TiO in P-62m
functional: rSCAN
density of states within about 0.4 eV of the Fermi level: 0.199 states/eV per atom

Na4H2O2BrCl in Pm
functional: DFT-r2SCAN
volume: 15.9 Å³ per atom

Al5Sb3As2 in Cm, +2.25% biaxial strain in the (001) plane
functional: SevenNet-0 (machine-learned potential)
volume: 27.8 Å³ per atom

chalcopyrite AgAlS2 in I-42d, -2% uniaxial strain along [001]
functional: vdW-DF-C09
volume: 21.0 Å³ per atom
experimental value: unstrained AgAlS2 (I-42d): volume = 20.80 Å³/atom (diffraction)